Simulation summary

formula, space group, system, functional, remark, result, measured
Fe₃Co₃Ni₄, P3m1, -, DFT-HSE06, -, average volume per atom 11.8 Å³/atom, -
KReBr₆, R3̄, "-3% biaxial strain in (0001), no Poisson relaxation", DFT-PBEsol, -, "near-Fermi-level density of states (DOS, window half-width ≈ 0.2 eV) 0.497 states/eV per atom; spin polarization ratio near the Fermi energy 99.35 %; maximum atom-resolved spin moment 1.437 Bohr magnetons; total energy per atom referenced to zero strain 7.620 meV atom⁻¹; mean in-plane normal stress in the tension-positive convention -1.272 GPa", -
SrAu₂Se₂, C2/c, -, DD-r2SCANH, -, calculated minimum direct band gap 1.415 eV, -
Sr₂RhPtSi₂, P4̄m2, -, DFT-HSE06, -, calculated bandgap 0.00 eV, -
TiAgPtAl, I4̄m2, -, DFT-HSE06, -, wavenumber of the lowest-lying optical phonon at the Brillouin zone centre (negative if imaginary) 90.40 cm-1, -
CoCuBi₃, P6₃mc, -, DFT-r2SCAN, -, "near-Fermi-level density of states (DOS, window half-width ≈ 0.2 eV) 0.737 states/eV per atom", -
MoMn₃Pd₁₂, P4/mmm, -, OFR2, -, "near-Fermi-level density of states (DOS, window half-width ≈ 0.4 eV) 0.799 states/eV per atom; spin polarization ratio near the Fermi energy 11.20 %; maximum atom-resolved spin moment 4.010 Bohr magnetons", -
Fe5In, Cmmm, -, DFT-r2SCAN, -, mass density 8.210 g/cc; average distance from each atom to its closest neighbor 2.503 Å; length of lattice vector a 4.150 Å; length of lattice vector b 12.20 Å; c-axis lattice parameter 3.148 Å; average distance from the In site to its 14 nearest neighbors 2.790 Å, -
ZnGaSiN₃, Cc, -, DD-r2SCANH, -, calculated bandgap 4.78 eV, -
ZrSeTe, C2/m, -, SOGGA, -, "near-Fermi-level density of states (DOS, window half-width ≈ 0.2 eV) 0.163 states/eV per atom", -
LaCaPS, R3̄m, -, DFT-PBEsol, -, electron band mass 1.69 m_e, -
uranium diantimonide (USb₂), P4/nmm, -, DFT-r2SCAN, not the ground state, net magnetic moment μ 0.68 Bohr magnetons per atom, -
Au₄Ag₂Bi₃, C2/m, in the Au₄Ag₂In₃ lattice, DFT-r2SCAN, -, "near-Fermi-level density of states (DOS, window half-width ≈ 0.2 eV) 0.338 states/eV per atom", -
Pb2Ti4O9F2, C2/m, -2% biaxial strain in the (010) plane, DFT-PBEsol, -, average volume per atom 12.0 Å³/atom, -
KNiIn₄, Pmma, -, DFT-PBE, -, average volume per atom 25.6 Å³/atom, -
HfWSi₂C₄, P3m1, "P3m1 configuration, 40% heteroatomic pairs", RPA@r2SCAN, -, energy relative to the P3m1 ordering with 20% unlike pairs 85.39 meV atom⁻¹, -
PbRu₂S₆, P3̄1m, -, MACE-MPA-0 (machine-learned potential), -, average volume per atom 19.9 Å³/atom, -
MgZn₂O₃, P3̄m1, -0.8% equibiaxial strain in (0001), DFT-HSE06, -, calculated bandgap 3.36 eV, "MgZn2O3 (alloy, P63mc): band gap = 3.99 eV (film, optical transmission)"
GeSiC, P3̄m1, -, r2SCAN+rVV10, -, average volume per atom 14.8 Å³/atom, -
lanthanum hafnium oxide (La₂Hf₂O₇), P2₁, in the La₂Ti₂O₇ lattice, DD-RSH-CAM+SOC, -, calculated minimum direct band gap 6.776 eV, -
LiCrTe₂, R3̄m, -, DFT-HSE06, -, maximum atom-resolved spin moment 3.420 Bohr magnetons, "LiCrTe2 (P-3m1): ordered moment = 3.09 μB (for Cr, 1.8 K, neutron powder diffraction)"
Lu₃AlO, Pm3̄m, -, mBEEF, -, "near-Fermi-level density of states (DOS, window half-width ≈ 0.2 eV) 0.664 states/eV per atom", -
Sc₃GeN₂, P6₃/mmc, under 1.5 GPa, DFT-r2SCAN, -, "near-Fermi-level density of states (DOS, window half-width ≈ 0.4 eV) 0.195 states/eV per atom", -
YCoIn₅, P4/mmm, +0.8% uniaxial strain parallel to [001], DFT-r2SCAN, -, average volume per atom 22.1 Å³/atom, -